Experiment gives unstrained Nb1 O4 Y1 (monoclinic fergusonite, C2/c) a band gap of 4.56 eV (powder, 300 K, diffuse reflectance). With HSE06@PBE, we obtain for Nb1 O4 Y1 (I-4m2) (+2.4% equibiaxial strain in (100)) a theoretical Eg^dir of 4.238 eV.
Calculations on an ultrathin sheet of Cl6 Si1 Zn1 with CHGNet 0.3.0 (machine-learned potential) (remark: without LO-TO splitting) yield an ω_max(Γ) of 431 1/cm.
Calculations on Ni3Au3Sn2 (R3m) (at 20 GPa) with r2SCAN+SOC yield a DOS within ~0.2 eV of EF of 0.411 states/eV per atom.
With MACE-MPA-0+D3(BJ) (machine-learned potential), we obtain for B2 O7 Sc2 Sr1 (R32) a G_Hill of 17.57 GPa, a Young's modulus (Voigt–Reuss–Hill average) of 48.79 GPa, a C11 of 103.8 GPa, a C12 of 50.00 GPa, a C13 of 51.72 GPa and a C33 of 153.3 GPa.
With DFT (PBE), we obtain for Ag3 Pt1 (Pm-3m) a D_calc of 12.60 g/cc, an average nearest-neighbor distance ⟨dNN⟩ of 2.891 Å, a unit cell dimension a of 4.089 Å and a ⟨dNN⟩ (Pt site, 12-fold coordination) of 2.891 Å.
With DFT-LDA, we obtain for Al3 As2 B1 N2 (Pmm2) (remark: doubtful: it includes the strain energy of another functional's geometry) an E_form of -0.48 eV atom⁻¹.
Experiment gives CaS (Fm-3m) at ambient pressure a band gap of 4.41 eV. With HSE06+D3(BJ), we obtain for rock-salt CaS (Fm-3m) (at 0.5 GPa) a theoretical bandgap energy of 3.44 eV.
With GFN1-xTB (tight binding), we obtain for B2 N1 P1 (R3m) a transverse wave speed cT in a polycrystalline solid of 7.444 km s⁻¹ and a Debye temperature from elastic constants of 1176 K.
With DFT (PBE), we obtain for Pb2TeO5 (C2/m) an average electron effective mass of 0.58 m_e.
Calculations on Pt1 S2 Se2 V1 (P-3m1) (-1.6% equibiaxial strain in (0001)) with PBE+D3(BJ) yield a DOS within ~0.4 eV of EF of 0.453 states/eV per atom, a DOS spin polarization near EF of 53.74 %, a max. atomic spin moment ms of 1.219 Bohr magnetons, a strain-induced change in total energy of 3.289 meV/atom and an average in-plane stress (tensile positive) of -1.911 GPa.
Calculations on PbSc2B2O7 (R32) with r2SCAN+rVV10 yield an average electron effective mass of 0.97 m_e.
Calculations on PbSi4C5 (R3m) with PET-OMat-S (machine-learned potential) yield a bulk elastic modulus of 169 GPa.
With HSE06 hybrid DFT, we obtain for As1 Cs2 Cu1 I6 (Fm-3m) a theoretical Eg^dir of 1.440 eV.
Calculations on Cu1 Ga1 In1 O4 (R3m) (under uniaxial strain of +1.5% in the [11-20] direction) with DFT (PBE) yield a net spin moment of 0.14 μ_B/atom.
With PBE+D3(BJ), we obtain for Al4 Se3 Te3 (P2/m) (+1.5% biaxial (001) strain at constant perpendicular cell length) an average nearest-neighbor distance ⟨dNN⟩ of 2.605 Å, a shortest Te–X distance (X in the first shell) of 2.659 Å and a longest Te–X distance (X = first-shell neighbor) of 2.891 Å.
With DFT-LDA, we obtain for rock-salt KI (under 1.5 GPa) a mh* (harmonic average over directions) of 0.758 m_e.